Simulation summary

AM05 run on wurtzite ZnS (space group P63mc) finished: elastic stiffness constant C33 = 147.4 GPa, elastic stiffness constant C44 = 29.10 GPa, Poisson's ratio νH in the Hill approximation = 0.302, isotropic aggregate VP = 5.411 km s⁻¹, polycrystalline shear wave velocity = 2.880 km s⁻¹, elastic Debye temperature θD = 356.5 K; vs experimental value: C33 = 140 GPa (single crystal, ultrasonic), C44 = 28.6 GPa, Poisson's ratio = 0.31 (single crystal); ZnS (F-43m): Debye temperature = 339 K (calorimetric, low-temperature heat capacity); ZnS (sphalerite, F-43m): longitudinal speed of sound = 5.38 km/s (isotropic polycrystalline average), transverse speed of sound = 2.56 km/s
PBEsol run on BaCdF4 (space group R-3m) finished: elastic stiffness constant C33 = 121.1 GPa, elastic stiffness constant C44 = 30.59 GPa